Computed values

When CuNb2S5O (space group P1) (+3% uniaxial strain along [010]) is calculated with r2SCAN+rVV10, the near-Fermi-level density of states (DOS, window half-width ≈ 0.2 eV) is 0.283 states/eV per atom, the ΔE vs. the undeformed cell is 2.961 meV per atom and the uniaxial stress (+ tensile, − compressive) is 1.490 GPa.

When V2Au (space group C2/m) (-2.4% uniaxial strain along [001], other dimensions held) is calculated with HSE06, the calculated energy gap is 0.0 eV.

When Cs2CaMgSb2 (space group P-4m2) is calculated with PBEsol (remark: without LO-TO splitting), the ω_max(Γ) is 214 cm⁻¹.

We ran TPSS on ordered Ba0.25Sr0.75O (space group Cmmm) and found that its calculated energy gap is 2.8 eV.

When CaIrCoSi2 (space group I-4m2) is calculated with LDA, the E_f is -0.9 eV atom⁻¹.

We ran LDA on SnPtS3Te (space group P3m1) and found that its near-Fermi-level density of states (DOS, window half-width ≈ 0.2 eV) is 0.287 states/eV per atom.

When Rb2BeO2 (space group I4/mmm) is calculated with r²SCAN, the volume per atom is 21 Å3/atom.

When Hg2Zn2STe3 (space group Pm) is calculated with Stillinger-Weber (force field) (remark: without LO-TO splitting), the ω_max(Γ) is 393 cm⁻¹.

When Ni3V2O8 (space group P-1) is calculated with PBEsol, the VRH shear modulus G is 32.95 GPa, the polycrystalline Young's modulus (Hill) is 84.01 GPa, the largest atomic spin magnetic moment is 1.447 Bohr magnetons, the ν_H is 0.275, the longitudinal wave speed c_L in a polycrystal is 4.777 km s⁻¹ and the v_t (polycrystal) is 2.663 km s⁻¹. In the lab, Ni3V2O8 (Cmce) shows an ordered moment of 2.28 μB (single crystal, for Ni, 0.1 K, single-crystal neutron diffraction).

When InTe (space group C2/m) (on the lattice of InSe) is calculated with MACE-MPA-0+D3(BJ) (machine-learned potential), the lowest optical-branch frequency at the BZ center (negative for an imaginary mode) is 23.74 cm⁻¹.

When CaAlGa3O7 (space group P1) (+2% uniaxial strain along [010], other dimensions held) is calculated with HSE06, the calculated smallest direct gap is 4.634 eV, the ΔE vs. the undeformed cell is 2.589 meV per atom and the uniaxial stress (+ tensile, − compressive) is 3.143 GPa.

We ran r²SCAN on Hf3S2Se3Te (space group Cm) (remark: doubtful: it includes the strain energy of another functional's geometry) and found that its E_f is -1.3 eV atom⁻¹.